Computed values

r2SCAN run on intermetallic Ag2AuIn (R3m), using the Ag2ZnIn cell parameters finished: mean nearest-neighbour distance = 2.685 angstrom, mean Au-site bond distance (CN = 10) = 2.852 angstrom
r2SCAN run on Hf2ZrN2 (hafnium zirconium nitride) (C2/m) finished: volume per atom = 14.1 Å³ per atom
EAM (force field) run on WPd2 (Immm), +3% biaxial strain in the (001) plane finished: volume per atom = 16.6 Å³ per atom
r²SCAN+D3(BJ)-ATM run on Ba2Sr2SbBr5 (Immm) finished: electron band mass = 0.46 m_e
r2SCAN run on intermetallic Ti2ZnGa3 (R-3m) finished: volume per atom = 15.1 Å³ per atom
PBEsol run on Sc2NbSiO7 (Cm) finished: volume per atom = 12.6 Å³ per atom
HSE06 run on ScHfCu2 (I4/mmm) finished: calculated VBM–CBM gap = 0.00 eV
MACE-MPA-0 (machine-learned potential) run on LaInN (P4/nmm) finished: G_Hill = 9.50 GPa, Hill-averaged Young's modulus = 26.16 GPa, elastic tensor component C11 = 54.86 GPa, elastic tensor component C12 = 41.41 GPa, elastic tensor component C13 = 22.21 GPa, elastic tensor component C33 = 45.06 GPa
r2SCAN run on tetragonal zinc diphosphide, uniaxial strain ∥ [001]: -1.5% finished: strain averaged over the two transverse directions = 0.413 %
PET-OMAD-S (machine-learned potential) run on Ge2BO3Br (P321) finished: G_Hill = 19.39 GPa, Hill-averaged Young's modulus = 50.64 GPa, elastic tensor component C11 = 98.61 GPa, elastic tensor component C12 = 59.85 GPa, elastic tensor component C13 = 15.60 GPa, elastic tensor component C33 = 52.46 GPa
SevenNet-0 (machine-learned potential) run on intermetallic ScMo5 (C2/m), +1.5% (001) biaxial strain, out-of-plane dimension fixed finished: softest optical mode frequency at q = 0 (negative if unstable) = 21.48 cm-1
PBEsol run on Mg5NiO6 (magnesium nickel oxide) (C2/m) (remark: without LO-TO splitting) finished: ω_max(Γ) = 550 cm-1
MACE-MPA-0 (machine-learned potential) run on intermetallic LaCo2Ga (R-3m) (remark: doubtful: it relaxed to a cell whose proportions differ from the given one's by over 8%; without LO-TO splitting) finished: ω_max(Γ) = 247 cm-1
SCAN run on ScPtZn (I4mm) finished: density of electronic states g(E) within roughly 0.2 eV on either side of the Fermi level = 0.313 states/eV per atom, average Fermi velocity = 5.509 10⁵ m/s
PBEsol run on TaTiGe (tantalum titanium germanide) (P-62m), using the ZrTiGe cell parameters (remark: doubtful: the average over energy may be far from the value at the Fermi level itself, and can even change the other way) finished: density of electronic states g(E) within roughly 0.2 eV on either side of the Fermi level = 0.834 states/eV per atom
PBEsol run on rubidium auride (P-6m2) finished: volume per atom = 39.9 Å³ per atom [expt.: RbAu (Pm-3m): volume 34.41 Å³/atom (293 K, diffraction)]
MACE-MPA-0 (machine-learned potential) run on CdAg2GeS4 (I-4), +0.75% equibiaxial strain in (001) finished: volume per atom = 23.9 Å³ per atom
rVV10 run on SnTaS3Se (P3m1) finished: density of electronic states g(E) within roughly 0.2 eV on either side of the Fermi level = 0.385 states/eV per atom
PBEsol run on InBiS (indium bismuth sulfide) (P21/m) finished: formation energy per atom = -0.29 eV atom⁻¹
OFR2 run on zirconium monotelluride (P-6m2), uniaxial strain ∥ [11-20]: -0.75% finished: volume per atom = 23.6 Å³ per atom [expt.: unstrained ZrTe (P-6m2): volume 23.68 Å³/atom (diffraction)]
PBEsol run on CdPdAu6 (I4/mmm) (remark: without LO-TO splitting) finished: ω_max(Γ) = 164 cm-1
HSE06 run on intermetallic AgZrZn2 (Amm2) finished: density of electronic states g(E) within roughly 0.2 eV on either side of the Fermi level = 0.388 states/eV per atom, average Fermi velocity = 6.242 10⁵ m/s
PET-OMat-S (machine-learned potential) run on Ta2NbTi3C3 (tantalum niobium titanium carbide) (P3m1) finished: elastic tensor component C44 = 45.15 GPa, Voigt-Reuss-Hill Poisson ratio ν_VRH = 0.316, v_L (polycrystal) = 5.651 km/s, transverse acoustic velocity v_T in polycrystalline form = 2.930 km/s, Debye temperature from elastic constants = 408.9 K
r²SCAN+rVV10 run on Cs2SrMnBr6 (cesium strontium manganese bromide) (Fm-3m) finished: formation energy per atom = -2.13 eV atom⁻¹
PET-MAD-S 1.6+D3(BJ) (machine-learned potential) run on Fr3HCl2 (P-3m1) finished: volume per atom = 38.7 Å³ per atom
AM05 run on Sr2FeCuO6 (strontium iron copper oxide) (R-3), using the Sr2FeAuO6 cell parameters finished: total magnetic moment per atom = 0.41 μB per atom
PBEsol+DMFT run on Sr2TiNbO6 (I4/m), +3% uniaxial strain along [110] finished: largest paramagnetic-state d-shell local moment at long times = 0.151 μ_B, instantaneous d-shell moment (maximum over sites) = 1.432 μ_B, mass enhancement factor = 1.236
PET-OMAD-S (machine-learned potential) run on tellurium (R-3), under 1 GPa finished: volume per atom = 31.5 Å³ per atom [expt.: Te (P3121) at ambient pressure: volume 34.00 Å³/atom (diffraction)]
PBEsol run on InAl5Sb6 (indium aluminum antimonide) (P3m1) finished: softest optical mode frequency at q = 0 (negative if unstable) = 26.85 cm-1, average κ_L at 300 K = 13.55 W m⁻¹ K⁻¹, phonon thermal conductivity perpendicular to the c-axis at 300 K = 16.03 W m⁻¹ K⁻¹, direction-averaged lattice contribution to the thermal conductivity at 300 K with every element isotopically pure = 13.71 W m⁻¹ K⁻¹
PET-OMat-S (machine-learned potential) run on ordered MgMnSi0.75Ge0.25 (I4mm) (remark: not the ground state) finished: volume per atom = 15.7 Å³ per atom
HSE06 run on NbVN2 (niobium vanadium nitride) (P3m1) finished: Debye temperature from elastic constants = 461.1 K
HSE06 run on CaCd3 (Pm-3m) finished: density of electronic states g(E) within roughly 0.2 eV on either side of the Fermi level = 0.474 states/eV per atom, average Fermi velocity = 9.057 10⁵ m/s